First-principles data

[r2SCAN] Nb3Te4V2 (Cm, no. 8): formation energy = -0.46 eV per atom
[r2SCAN+U] O4Ti3 (Pmmm, no. 47): calculated least direct gap = 0.68 eV
[r2SCAN] B6Be13C2Si3 (I-43m, no. 217), (100) facet: surface energy = 3.23 J/m²
[r2SCAN] F12InMo3 (R-3, no. 148), (10-17) facet (remark: may be polar): surface energy = 0.87 J/m²
[r2SCAN+U] CuMg2NiO4 (I4/mcm): formation energy = -2.02 eV per atom
[r2SCAN] Nb2Se3 (P6322, no. 182): volume = 21.1 Å³ per atom [measured: Nb2Se3 (P21/m): volume = 20.02 Å³/atom (diffraction)]
[r2SCAN] NO4Ta3 (P21/m, no. 11): volume = 11.8 Å³ per atom
[r2SCAN+U] Mg2MoO4 (P4122, no. 91): net magnetic moment = 0.00 μB per atom